Simulation summary

GeSb2Se2Te2 (Cm), free-standing 2D crystal, 1-layer / DFT-PBE / theoretical minimum direct energy gap 0.510 eV
(11-20)-oriented Cd2SeTe surface (R3m), 6.8 Å thick / HSE06@PBE / theoretical minimum direct energy gap 2.068 eV
InGaSeTe (R3m), free-standing 2D crystal, 1-layer / HSE06@PBE / theoretical minimum direct energy gap 1.079 eV
(10-10)-oriented wurtzite gallium(III) antimonide surface, 3.7 Å thick / HSE06@PBE / theoretical minimum direct energy gap 2.202 eV; vs measured: GaSb (P63mc): band gap = 0.84 eV (nanostructure, monochromated valence EELS onset)
(11-20)-oriented GaInAsBi surface (R3m), 8.9 Å thick / WC / theoretical minimum direct energy gap 0.492 eV
2H-tin(IV) sulfide / PBEsol+D3(BJ) / theoretical minimum direct energy gap 1.581 eV; vs measured: smallest direct gap = 2.88 eV (CdI2 type (C6), direct transition, optical absorption)
Zn2PI (R3m), sheet, 3 layers / HSE06@PBE / theoretical minimum direct energy gap 1.905 eV
MgZnO2 (P3m1) / HSE06@PBE / theoretical minimum direct energy gap 3.463 eV; vs measured: MgZnO2 (alloy, P63mc): band gap = 4.5 eV (film)
chalcopyrite CuInSe2 (I-42d), (110) surface, 4.1 Å film / DFT-PBE / theoretical minimum direct energy gap 1.177 eV; vs measured: bulk CuInSe2 (chalcopyrite, I-42d): band gap = 1.04 eV (300 K)
(11-20)-oriented InAlAsSb surface (R3m), 4.3 Å thick / HSEsol / theoretical minimum direct energy gap 2.269 eV
(11-20)-oriented Sc3AlN4 surface (R-3m), 6.2 Å thick / SCAN / theoretical minimum direct energy gap 1.778 eV
(001)-oriented NaCl-type thallous iodide surface, 7.1 Å thick / DFT-HSE06 / theoretical minimum direct energy gap 3.550 eV; vs measured: bulk TlI (Cmcm): band gap = 2.8 eV